We ran LDA on a neutral Si vacancy (site 3 of 14) in GeSi14C in P3m1 (48-atom cell) and found that its DOS within ~0.4 eV of E$_{F}$ is 0.140 states/eV per atom.

When Au substituting for Cd in CdIn2Se4 in P-42m (1 in 4) is calculated with GGA-PBE (remark: doubtful: it includes the strain energy of another functional's geometry), the substitution energy is 2.04 eV.

When MgZnSn$_{2}$O$_{6}$ in R3 is calculated with GGA-PBEsol, the V/N is 11.4 Å³ per atom.

When monoclinic Cr$_{3}$Te$_{4}$ is calculated with GGA-PBE, the calculated energy band gap is 0.00 eV.

We ran rev-vdW-DF2 on a sheet of ordered GeS$_{0.5}$Se$_{0.5}$ in Pmc2$_{1}$ (4 layers) (remark: doubtful) and found that its electron affinity (EA) is 3.70 eV.

When CoNiSi$_{4}$(11-20) in R-3m (7.5 Å film) is calculated with GGA-PBEsol, the work function is 5.03 eV.

We ran GGA-PBE on a Ga substitutional on Zn (site 1 of 2) in ordered Mg$_{0.5}$Zn$_{0.5}$O in Ama2 (1 in 8) and found that its lattice constant a is 6.585 Å, its unit-cell edge length b is 7.910 Å, its lattice constant c is 7.942 Å, its mean distance between the dopant and its 4 nearest neighbours is 1.914 Å and its volumetric strain based on volume per atom is 0.798 %.

We ran RPBE on ordered Nb$_{0.5}$Ta$_{0.5}$Si in Pmm2 and found that its DOS within ~0.4 eV of E$_{F}$ is 0.395 states/eV per atom.

When Cs$_{2}$Mg$_{2}$Br$_{3}$I$_{3}$ in Pm is calculated with PET-OMat-S (machine-learned potential), the ΔH$_{f}$ is -1.60 eV/atom.

When a sheet of SnBeS$_{2}$ in Cm (3 layers) is calculated with PBE+D3(BJ) (remark: doubtful), the ionization potential (IP) is 6.00 eV.

When SnMgO$_{2}$ in Aem2 is calculated with GLLB-SC (remark: doubtful), the m$_{h}$* (harmonic average over directions) is 1.466 m_e.

In experiments on Sb2SeTe2 (R-3m), the band gap is 0.34 eV (296 K, optical transmission). We ran HSE06@PBE on Sb$_{2}$SeTe$_{2}$ in R3m and found that its calculated minimum direct band gap is 0.249 eV.

When ordered Hf$_{0.5}$Ti$_{0.5}$C(110) in P4/mmm (8.9 Å film) is calculated with MACE-MPA-0 (machine-learned potential), the surface energy is 2.01 J/m².

In the lab, WO2 (P21/c) shows a volume of 11.09 Å³/atom (diffraction). When rutile WO2 in P42/mnm is calculated with GGA-PBE, the V/N is 11.1 Å³ per atom.

We ran LDA on the (001) surface of RuAl (ruthenium monoaluminide) in P2$_{1}$3 (7.1 Å film) and found that its surface energy is 2.52 J/m².

Measurements on InSe (R3m) find a band gap of 1.47 eV (nanostructure, 5 layers, 300 K, Photoluminescence). We ran HSE06@PBE on a sheet of γ-InSe in R3m (2 layers) and found that its calculated energy band gap is 1.61 eV.

We ran PBE0@PBE on Sn2PtS6 in P-3m1 and found that its calculated largest energy gap near the Fermi level is 1.919 eV and its calculated HOMO-LUMO energy gap ΔE$_{HL}$ is 1.919 eV.

When Y$_{2}$InAlO$_{6}$ in R3 is calculated with GGA-PBE, the V/N is 12.6 Å³ per atom.

We ran GGA-PBE on a neutral Cu interstitial in SnGeSi14 in P-42m (32-atom cell) and found that its calculated HOMO-LUMO energy gap ΔE$_{HL}$ is 0.000 eV.

We ran LDA on the (110) surface of Na$_{2}$S (disodium sulfide) in Fm-3m (11.3 Å film) and found that its ionization potential (IP) is 4.79 eV.

When a sheet of 1T-tantalum(IV) sulfide in P-3m1 (2 layers) is calculated with PBE+D3(BJ), the cleavage energy is 0.61 J/m².

We ran LDA on Nb$_{2}$MoWS$_{4}$Se$_{4}$ in Pm and found that its calculated energy band gap is 0.00 eV.

In experiments on bulk GeO2 (rutile, P42/mnm), the band gap is 4.68 eV. When rutile germanium oxide(110) in P4$_{2}$/mnm (12.5 Å film) is calculated with GGA-PBEsol, the calculated minimum direct band gap is 1.381 eV.

We ran HSE on the (11-20) surface of Zn2AsBr in R3m (6.1 Å film) and found that its electron affinity (EA) is 3.46 eV.

We ran LDA on Ta$_{2}$NbGe$_{3}$Si$_{3}$ in C2 (remark: doubtful: it includes the strain energy of another functional's geometry) and found that its ΔH$_{f}$ is -0.44 eV/atom.

We ran GGA-PBEsol on zincblende gallium bismide(110) (9.0 Å film) and found that its ionization potential (IP) is 4.05 eV.

We ran GGA-PBEsol on Ga substituting for Ta (site 2 of 2) in TaC in P63mc (1 in 16) and found that its DOS within ~0.4 eV of E$_{F}$ is 0.424 states/eV per atom.

We ran GGA-PBE on L12 lanthanum tristannide(111) (8.3 Å film) (remark: doubtful) and found that its DOS within ~0.2 eV of E$_{F}$ is 0.660 states/eV per atom.

We ran r²SCAN on Ag$_{3}$Cd(0001) in P6$_{3}$/mmc (9.6 Å film) (remark: doubtful: it includes the strain energy of another functional's geometry) and found that its surface energy is 0.80 J/m².

When Cl substituting for C (next to 1 Nb, 4 Ta and 1 Ti) in Ta2Nb3TiC6 in Pm (16.7% Cl) is calculated with revPBE, the DOS within ~0.4 eV of E$_{F}$ is 0.433 states/eV per atom.

When the (001) surface of Ruddlesden-Popper Ba2PbO4 in I4/mmm (6.7 Å film) is calculated with revPBE+D3(BJ), the ionization potential (IP) is 3.63 eV.

We ran r²SCAN on ordered Si$_{0.25}$Ge$_{0.75}$ in P-4m2 and found that its bulk modulus B$_{0}$ is 78 GPa.